DFT results

At the PBE+D3(BJ) level, InGa3SeS3 (P3m1) (+0.8% biaxial strain in the (0001) plane) shows a V/N of 23.6 Å3/atom. According to r2SCAN+rVV10, Sn4SSeTe2 (Pm) has a V/N of 29.4 Å3/atom. According to PET-MAD-S 1.6 (machine-learned potential), Al2Ga2PSb3 (Amm2) has a V/N of 26.8 Å3/atom. At the PET-OMAD-S (machine-learned potential) level, Hf2ZrNbO8 (P-4m2) ((110) biaxial strain, ε = +1%) shows a V/N of 10.9 Å3/atom. At the LDA level, B2NSb (P-6m2) shows a V/N of 14.5 Å3/atom. According to rVV10, WTe2 (R3m) has a V/N of 26.8 Å3/atom. According to r2SCAN, Cu2Ag3Sn (Amm2) (under an applied pressure of 1.5 GPa) has a V/N of 16.3 Å3/atom. According to PBEsol, AgSn (Pmmn) has a V/N of 21.3 Å3/atom. At the PET-MAD-S 1.6 (machine-learned potential) level, CoNi3Si8 (C2/m) (+1% uniaxial deformation along [010]) shows a V/N of 12.8 Å3/atom. According to MACE-MPA-0 (machine-learned potential), Pb2AlNbO6 (P4/mmm) has a V/N of 12.8 Å3/atom. According to GFN1-xTB (tight binding), w-BN (P6_3mc) ((0001) biaxial strain, ε = +1.5%) has a V/N of 6.1 Å3/atom. Experimentally, unstrained BN (F-43m) has a volume of 5.91 Å³/atom (diffraction). According to PBE, Co3AuSb8 (R-3) has a V/N of 21.6 Å3/atom. At the PBE+D3(BJ) level, WSTe (P-3m1) ((0001) biaxial strain, ε = -0.75%) shows a V/N of 20.4 Å3/atom. According to PET-OMat-S (machine-learned potential), CsCl-type NiAl (-0.8% uniaxial deformation along [001]) has a V/N of 12.0 Å3/atom. Experimentally, unstrained NiAl (Pm-3m) has a volume of 11.96 Å³/atom (diffraction). According to PBE, HfMoO5 (Pm) (under an applied pressure of 2.5 GPa) has a V/N of 13.2 Å3/atom. According to PBE, spinel CdGa2O4 (Fd-3m) (+1% uniaxial strain along [110]) has a V/N of 11.9 Å3/atom.